DFT results

compound  space group  case  functional  remark  result  lab value
tetragonal PbTi2SnO6  P4/mmm  -  r2SCAN+rVV10  -  computed bandgap 1.24 eV  -
monoclinic ordered Ga1.5Al0.5O3  Cm  -  mBJ  -  computed minimum vertical band gap 4.590 eV  Ga1.5Al0.5O3 (alloy, monoclinic beta, C2/m): band gap 5.15 eV (film, XPS energy loss onset)
antifluorite Li2S  -  +3.6% equibiaxial strain in (110)  PBE0@PBE  -  computed minimum vertical band gap 5.498 eV  -
WZ InP  -  -  DFT-r2SCAN  -  Debye temperature from elastic constants 304.2 K  InP (zincblende, F-43m): Debye temperature 321 K (300 K)
cubic perovskite SrTiO3  -  -1.6% equibiaxial strain in (001)  DFT-HSE06  -  computed bandgap 3.25 eV  unstrained SrTiO3 (Pm-3m): band gap 3.2 eV (298 K)
trigonal SnSi7C4Ge4  P3m1  -0.8% equibiaxial strain in (0001)  PET-OMat-S (machine-learned potential)  -  strain energy 1.091 meV atom⁻¹; average in-plane normal stress (+ tensile, − compressive) -1.333 GPa  -
orthorhombic ordered Ta0.25Nb0.75O2  Cmmm  -0.5% uniaxial strain parallel to [001]  SevenNet-0 (machine-learned potential)  -  strain energy 0.119 meV atom⁻¹; σ (uniaxial, tension positive) -0.639 GPa  -
beta-CuCl  -  -3% uniaxial strain parallel to [11-20]  GFN1-xTB (tight binding)  -  strain energy 2.057 meV atom⁻¹; σ (uniaxial, tension positive) -1.017 GPa  -
Cu8SbAs3  Amm2  -0.5% biaxial strain in the (010) plane  PET-OMAD-S (machine-learned potential)  -  strain energy 0.356 meV atom⁻¹; average in-plane normal stress (+ tensile, − compressive) -0.840 GPa  -
trigonal Cd4Hg2SSe5  P3m1  -  Stillinger-Weber (force field)  -  mean atomic volume 27.3 Å³ per atom  -
cubic SnZn3Ti4O12  Im-3  -  MACE-MPA-0 (machine-learned potential)  -  formation energy per atom -2.44 eV atom⁻¹  -
ZnCdCu4Si2Se8  Pm  -  DFT-PBE  doubtful: it includes the strain energy of another functional's geometry  formation energy per atom -0.38 eV atom⁻¹  -
rhombohedral AlSb  R-3m  -  DFT-r2SCAN  -  calculated density 5.468 g cm⁻³  AlSb (cubic, F-43m): density 4.26 g/cm³ (298 K)
La2GaAl2As  Imm2  +0.8% biaxial strain in the (001) plane  DFT-PBE  -  strain energy 1.142 meV atom⁻¹; average in-plane normal stress (+ tensile, − compressive) 0.870 GPa  -
trigonal VMoN2  P-3m1  -  MACE-MPA-0 (machine-learned potential)  -  formation energy per atom -0.68 eV atom⁻¹  -
Ga5As3Sb2  Cm  -3.6% biaxial strain in the (001) plane  DFT-PBEsol  -  lattice parameter a 13.21 angstrom; length of lattice vector b 3.990 angstrom; unit-cell parameter c 10.16 angstrom; calculated density 5.701 g cm⁻³; mean nearest-neighbor separation 2.450 angstrom; smallest first-neighbour distance of antimony 2.570 angstrom  -
LiEuSb  Pnma  -  PBE+U  -  maximum local spin moment 6.740 μ_B  -
orthorhombic CoNiGe2  Pmn21  +1% equibiaxial strain in (001)  DFT-PBE  -  mean atomic volume 13.6 Å³ per atom  -
rhombohedral ordered AlAs0.5Sb0.5  R3m  -  PET-MAD-S 1.6 (machine-learned potential)  without LO-TO splitting  maximum zone-center phonon frequency (no LO-TO splitting) 353 cm^-1  -
monoclinic SrSO3  P21/m  -  HSE06@PBE  -  computed minimum vertical band gap 5.928 eV  -
trigonal K3As5O9  P31m  -  SevenNet-l3i5 (machine-learned potential)  -  formation energy per atom -1.44 eV atom⁻¹  -
trigonal CdHg3S3Te  P3m1  -  PET-OMAD-S (machine-learned potential)  -  mean atomic volume 27.3 Å³ per atom  -
trigonal ZrNb2N3  P-3m1  -  DFT-PBE  -  formation energy per atom -1.24 eV atom⁻¹  -
NaLiGe2Ta2O10  C2  at 2 GPa  DFT-PBEsol  -  mean atomic volume 12.2 Å³ per atom  -
orthorhombic BaSrTi2O6  Pmm2  -  DFT-PBE  -  formation energy per atom -3.12 eV atom⁻¹  -
GeTiO4  Cmmm  -  WC  -  computed minimum vertical band gap 1.228 eV  -
rhombohedral perovskite CsGeBr3  -  -2% equibiaxial strain in (0001)  WC  -  computed bandgap 1.49 eV  -
orthorhombic Sn2TiTaO6  Pmm2  -  DFT-PBEsol  -  density of states N(E) averaged over approximately E_F ± 0.2 eV 0.347 states/eV per atom  -
orthorhombic Sn2CO6  C222  -  r2SCAN+D3(BJ)  doubtful  hole effective mass m_h* harmonically averaged over directions 4.767 mₑ  -
tetragonal ordered Rb0.6Na0.4Br  I4/mmm  +1.5% equibiaxial strain in (001)  PET-MAD-S 1.6+D3(BJ) (machine-learned potential)  -  mean atomic volume 35.9 Å³ per atom  -
rhombohedral Ag3Cu3Sn2  R3m  -  PET-OMat-S (machine-learned potential)  -  second-order elastic constant C11 117.8 GPa; second-order elastic constant C12 83.05 GPa; second-order elastic constant C13 66.26 GPa; second-order elastic constant C33 124.3 GPa; second-order elastic constant C44 -2.69 GPa  -
orthorhombic PbTiO3  Amm2  -2% equibiaxial strain in (001)  MACE-MPA-0 (machine-learned potential)  -  strain energy 9.956 meV atom⁻¹; average in-plane normal stress (+ tensile, − compressive) -6.246 GPa  -